First-principles data

Al₄NiCo₅Ti₂ (space group I4/mmm), +0.5% uniaxial deformation along [001] | SevenNet-0 (machine-learned potential) | energy relative to the unstrained structure: 0.107 meV/atom | axial stress under uniaxial loading (tensile positive): 0.547 GPa
dreyerite (VBiO₄), (001) in-plane biaxial strain of +2.4% | DFT (PBEsol) | direction-averaged hole mass m_h (harmonic mean): 0.847 m₀ | energy relative to the unstrained structure: 8.146 meV/atom | half-trace of the in-plane stress tensor (compression negative): 3.859 GPa
YLa₂O₂ (space group I4/mmm) | v2-sregTM | calculated band gap: 0.00 eV
Mn₂YO₆ (space group P3̄1m) | PET-OMat-S (machine-learned potential) | minimum optical phonon frequency ω_min at the Γ point (imaginary modes negative): 141.4 1/cm
tetragonal SnCsBr₃ | M06-2X | calculated band gap: 3.40 eV
C10H5Cl2NO2 (space group P-1) | HSE06+D3 | volume per atom: 11.8 Å3/atom [experiment: volume 11.82 Å³/atom (173 K, diffraction)]
Hf2ZrSe4Te2 (space group Cm) | MS-B86bl | density of electronic states g(E) within roughly 0.2 eV on either side of the Fermi level: 0.109 states/eV per atom
monoclinic NbAlO₄, -0.75% uniaxial deformation along [010] | PET-MAD-S 1.6+D3(BJ) (machine-learned potential) | volume per atom: 11.6 Å3/atom